DFT results

When AgTlS (Pnma, #62) is calculated with r²SCAN+SOC, the calculated smallest direct gap is 0.610 eV.
When ordered FeGa1.5Al1.5 (P2/m, #10) (+1.5% biaxial strain in the (001) plane, other dimensions held) is calculated with DFT-PBE, the calculated smallest direct gap is 0.638 eV.
When SrPbHf2O6 (Pmm2, #25) is calculated with DFT (LDA), the calculated smallest direct gap is 3.229 eV.
We ran GW (G0W0@PBE) on Sc2Ge2Te5 (P-3m1) (at 8 GPa) and found that its calculated smallest direct gap is 0.464 eV.
We ran rev-vdW-DF2 on W2Mo2Se3Te5 (P3m1, #156) (+1.6% biaxial strain in the (0001) plane, other dimensions held) (remark: doubtful: the gap is so narrow that the bands may be crossed or inverted) and found that its calculated smallest direct gap is 0.100 eV.
We ran GW (G0W0@PBE) on In2SeS (P-3m1) (-4.5% biaxial strain in the (0001) plane) and found that its calculated smallest direct gap is 2.063 eV.
We ran DFT-r2SCAN on 2H-CuAlO2 (P63/mmc) and found that its calculated smallest direct gap is 2.853 eV.
We ran PBE+D3 on cassiterite (SnO2) and found that its calculated smallest direct gap is 0.715 eV. In experiments on it, the band gap is 3.8 eV (rutile, powder, UV-vis-NIR diffuse reflectance).
When KPd2O3 (R-3m, #166) (+1% biaxial strain in the (0001) plane) is calculated with PBE0@PBE, the calculated smallest direct gap is 2.677 eV.
We ran DFT-HSE06 on TiSSe (P3m1, #156) (on the lattice of ZrSSe) and found that its calculated smallest direct gap is 0.977 eV.
We ran HSEsol on AlBN2 (P3m1) and found that its calculated smallest direct gap is 6.412 eV.
When Mg2CdZnO4 (Pm, #6) (+2% biaxial strain in the (001) plane) is calculated with DFT-PBEsol, the calculated smallest direct gap is 1.144 eV.
We ran DFT-PBEsol on Si2GeO6 (C222, #21) (+2.25% biaxial strain in the (001) plane, other dimensions held) and found that its calculated smallest direct gap is 4.401 eV.
When ordered Cd0.5Zn0.5Te (P-4m2, #115) (-1.5% uniaxial strain along [100]) is calculated with GW (G0W0@PBE), the calculated smallest direct gap is 1.607 eV.
We ran GFN1-xTB (tight binding) on ordered W0.5Mo0.5Se2 (Pmma, #51) (+0.5% biaxial strain in the (001) plane) and found that its calculated smallest direct gap is 1.409 eV. Experimentally, unstrained W0.5Mo0.5Se2 (alloy, P63/mmc) has a smallest direct gap of 1.6 eV (80 K, reflectance).
We ran GW (G0W0@PBE) on thortveitite (Sc2Si2O7) and found that its calculated smallest direct gap is 7.392 eV.
When Y2Sc4AlN7 (Imm2) (+2% uniaxial strain along [100]) is calculated with DFT-PBE, the calculated smallest direct gap is 0.401 eV.
When a free-standing 2D crystal of CdI2 is calculated with DFT-PBE, the calculated smallest direct gap is 2.662 eV.
We ran revPBE on PbMgS2 (R3m, #160) and found that its calculated smallest direct gap is 1.813 eV.
When h-BN (P6_3/mmc, #194) (+3% uniaxial strain along [1-100], other dimensions held) is calculated with HSE06@PBE, the calculated smallest direct gap is 4.686 eV. When BN (hexagonal (h-BN), P63/mmc) is measured, the smallest direct gap is 6.4 eV (film, 300 K, photocurrent spectroscopy).
We ran HSE06@PBE on ordered Sn0.25Ge0.75Br2 (P-6m2, #187) (-3% biaxial strain in the (0001) plane) and found that its calculated smallest direct gap is 2.688 eV.
We ran GLLB-SC on LiBaGaP2 (I-4m2) (-2% uniaxial strain along [001]) and found that its calculated smallest direct gap is 1.226 eV.
When a free-standing 2D crystal of ZrS2 is calculated with HSEsol, the calculated smallest direct gap is 2.564 eV.
When BaPbO3 (Imma, #74) (+1% uniaxial strain along [100]) is calculated with HSE06@PBE, the calculated smallest direct gap is 0.481 eV.